Compound	Symmetry	System	Functional	Volume per atom [Å3/atom]	measured
D022 TiAl3	I4/mmm	-	r²SCAN	16	-
GaB2N2P	P3m1	-	LDA	10	-
NbTa2N3	P-6	-	r²SCAN	11	-
ZnSe	-	-	WC	22	volume 22.55 Å³/atom (diffraction)
Cu	Fm-3m	-	EAM (force field)	12	volume 11.81 Å³/atom (diffraction)
ZnTe	R3m	-	PBEsol	28	ZnTe (F-43m): volume 28.08 Å³/atom (diffraction)
Ni2LaB2C	I4/mmm	-	PBE	12	-
VZrGe2	P4/mmm	-	LDA	17	-
tetragonal rutile SnO2	-	biaxial ε∥ = +3%, (001) plane	PET-MAD-S 1.6 (machine-learned potential)	13	unstrained SnO2 (P42/mnm): volume 11.97 Å³/atom (diffraction)
W2Si3	I4/mmm	-	LDA	13	-
W	-	-	PET-OMAD-S (machine-learned potential)	16	volume 15.85 Å³/atom (298 K, diffraction)
SnNi2Hf2Ge	P-4m2	-	PBEsol	17	-